DFT results

rev-vdW-DF2 run on Mo4Ta (space group #139) finished: density of states within about 0.2 eV of the Fermi energy = 0.442 states/eV per atom
vdW-DF2 run on CdI2-type NiO2, -1.6% uniaxial strain along [1-100] (remark: doubtful: it relaxed to a cell whose proportions differ from the given one's by over 8%) finished: strain energy per atom = 2.495 meV per atom, tension-positive uniaxial stress = -4.473 GPa
HSE06 run on Al3Ru (space group #136) finished: calculated band gap = 0.52 eV
PET-OMat-S+D3(BJ) (machine-learned potential) run on In2Al2N3P (space group Cm), +1.5% uniaxial strain along [001] finished: strain energy per atom = 1.586 meV per atom, tension-positive uniaxial stress = 2.318 GPa
r2SCANh run on Ga4N3P (space group P-43m) finished: calculated minimum vertical band gap = 0.689 eV
HSE06 run on Ba2ZrGeO6 (space group Fm-3m) finished: calculated band gap = 5.59 eV
r2SCAN run on InSc2LuN4 (space group #139) finished: enthalpy of formation = -1.57 eV/atom
r2SCAN+D4 run on Na3KO2 (space group #115) (remark: doubtful: it includes the strain energy of another functional's geometry) finished: enthalpy of formation = -1.30 eV/atom
r2SCAN run on PdMoNb (space group #129), -2% biaxial strain in the (001) plane finished: mean atomic volume = 15.9 Å3/atom
rVV10 run on InS (space group #166) (remark: without LO-TO splitting) finished: top zone-centre optical mode = 276 1/cm; vs measured: InS (Pnnm): highest zone-centre phonon = 317.6 cm⁻¹ (single crystal, 300 K, Raman scattering)
PBEsol run on Zn5SSe3Te (space group #160) (remark: without LO-TO splitting) finished: top zone-centre optical mode = 317 1/cm
HSE06 run on AlRhTa (space group #74), on the lattice of TaCuAl finished: minimum optical phonon frequency ω_min at the Γ point (imaginary modes negative) = -69.48 1/cm
Stillinger-Weber (force field) run on CdHg3Se4 (space group #160) (remark: without LO-TO splitting) finished: top zone-centre optical mode = 248 1/cm
r2SCAN run on Fe3Mn (space group #223) finished: theoretical density = 7.397 g/cm^3, average nearest-neighbour interatomic distance = 2.388 angstrom, length of lattice vector a = 4.640 angstrom, mean interatomic distance between manganese and its 12 nearest neighbouring atoms = 2.594 angstrom, mean interatomic distance between iron and its 12 nearest neighbouring atoms = 2.672 angstrom
B1WC run on MoSTe (space group #160), +2% biaxial strain in the (0001) plane finished: calculated band gap = 0.96 eV
r2SCAN run on Cd3S2Te (space group I-4m2) finished: theoretical density = 5.146 g/cm^3, average nearest-neighbour interatomic distance = 2.610 angstrom, length of lattice vector a = 4.343 angstrom, c lattice constant = 18.10 angstrom, mean distance between the cadmium site and the 4 closest atoms = 2.648 angstrom
PBEsol run on Cd5ZnS4Te2 (space group #1) finished: minimum optical phonon frequency ω_min at the Γ point (imaginary modes negative) = 36.12 1/cm
PBEsol run on AlGaInSb3 (space group #8) (remark: doubtful: the gap is so narrow that the bands may be inverted) finished: m_h* (harmonic average over directions) = 0.056 m_0
MACE-MPA-0 (machine-learned potential) run on AgFeBa2 (space group #160) finished: elastic stiffness coefficient c44 = 3.36 GPa, max. Γ phonon freq. (computed cell) = 160.8 1/cm, Hill-averaged Poisson ratio = 0.280, v_L (polycrystal) = 2.238 km s⁻¹, v_t (polycrystal) = 1.237 km s⁻¹, Debye temperature from elastic constants = 119.8 K
vdW-DF3-opt1 run on AgPN2 (space group #122) finished: enthalpy of formation = -0.19 eV/atom
PET-OMAD-S (machine-learned potential) run on MoV2P3 (space group #155) finished: K_0 = 192 GPa
OFR2 run on AgH3N3C3O3Cl (space group #160) (remark: doubtful) finished: electron band mass = 3.80 m_0
r2SCAN run on AlGaPSb (space group #25) (remark: without LO-TO splitting) finished: top zone-centre optical mode = 398 1/cm
revPBE0 run on cubic GaN, +2.25% uniaxial strain along [111], other dimensions held finished: calculated band gap = 3.49 eV; vs measured: unstrained GaN (zincblende, F-43m): band gap = 3.3 eV (0 K)